Calculated properties

Crystal & Symmetry & System & Functional & Remark & Result & measured \\
\hline
NiPt2Mo & P4/mmm & - & EAM (force field) & - & volume 14 Å3/atom & - \\
TiTaC & Cm & - & PBEsol & - & softest optical mode frequency at q = 0 (negative if unstable) 92.61 1/cm; dimensionless electron–phonon coupling λel-ph 0.489; average distance an electron travels between collisions at 300 K 2.203 nm & - \\
CaAgAsO4 & I-4 & - & r²SCAN & - & hole effective mass (harmonic mean over directions) 2.592 m_e & - \\
Zn3CdSSe3 & P3m1 & - & SCAN+rVV10 & - & calculated direct gap Eg,dir 1.268 eV & - \\
Ag5Pt & Cmmm & - & EAM (force field) & - & volume 16 Å3/atom & - \\
Ga3AlPt4Ge4 & P-43m & - & HSE06 & - & volume 18 Å3/atom & - \\
TaCs3Se2Po2 & Fmm2 & - & PBEsol & without LO-TO splitting & ω_max(Γ) 282 1/cm & - \\
SrPt2Cu3 & P6/mmm & - & r²SCAN & - & crystal density 10.94 g/cc; average nearest-neighbor distance 2.661 Å; a-axis length 5.317 Å; c-axis length 4.144 Å; mean Cu-site bond distance (CN = 8) 2.619 Å & - \\
Sb2Se2Te & R-3m & +3% shear strain between [11-20] and [0001] & rVV10 & doubtful: the gap is so narrow that the bands may be crossed or inverted & calculated electronic band gap 0.1 eV & - \\
ZnBa2O3 & C2/c & - & r²SCAN & - & a-axis length 5.849 Å; b lattice parameter 11.37 Å; c-axis length 12.58 Å; crystal density 6.167 g/cc; average nearest-neighbor distance 2.209 Å; angle β between the conventional lattice vectors a and c 93.30 degrees & a = 5.833, b = 11.376, c = 12.585 Å (cell quoted from Z. Anorg. Allg. Chem. 612, on the paper's own axes) \\
Rb4SiCN4 & C2/m & - & r²SCAN & - & conduction-band effective mass 0.62 m_e & - \\
TiGe2O6 & P-31m & - & PBEsol & without LO-TO splitting & ω_max(Γ) 743 1/cm & - \\
AuNiCa & Imma & - & PET-OMat-S (machine-learned potential) & - & softest optical mode frequency at q = 0 (negative if unstable) 59.12 1/cm & - \\
CaYPd4In2 & P-6m2 & - & r²SCAN & - & a-axis length 4.582 Å; c-axis length 8.986 Å; crystal density 7.971 g/cc; average nearest-neighbor distance 2.804 Å & - \\
Hg2ZnCdSTe3 & Amm2 & - & vdW-DF2 & - & volume 35 Å3/atom & - \\
Ga4PBi3 & R3m & - & PBEsol & without LO-TO splitting & ω_max(Γ) 322 1/cm & - \\